Formula & Space group & Case & Method & Calculated band gap [eV] & measured \\
\hline
ordered GaP₀.₈As₀.₂ & Imm2, no. 44 & lattice fixed to that of Al₅P₄As & revTPSS & 1.43 & unstrained GaP0.8As0.2 (alloy, F-43m): band gap 2.2 eV (300 K) \\